## MnIr (Pmma)
HSE06 results
remark: doubtful: it relaxed to a cell whose proportions differ from the given one's by over 8%
volume: 14.4 Å³ per atom
lab value: MnIr (P4/mmm): volume 13.53 Å³/atom (diffraction)

## tetragonal W₂SrSi₂C (#123)
HSE06 results
remark: without LO-TO splitting
highest zone-center phonon: 626 cm⁻¹

## tetragonal NiPdGe (#129)
LDA results
density of states within about 0.2 eV of the Fermi level: 0.148 states/eV per atom

## ZrAuCl6 (P-1)
rVV10 results
volume: 25.3 Å³ per atom

## rhombohedral CsClF₆ (#148), (0001) biaxial strain, ε = +1.6%
r²SCAN results
volume: 17.7 Å³ per atom

## tetragonal AgCd₃Ca₈ (#89)
GGA-PBEsol results
volume: 31.8 Å³ per atom

## trigonal PtTiHfS₆ (#156)
BEEF-vdW results
remark: doubtful
hole mass (harmonic mean over directions): 0.265 m_e

## rhombohedral SnTiZn₂O₆ (#146), lattice fixed to that of Zn₂TiGeO₆
HSE06+BSE results
binding energy of the lowest direct exciton: 0.841 eV
energy of the lowest bright exciton: 4.302 eV
refractive index at 589 nm with excitons: 2.165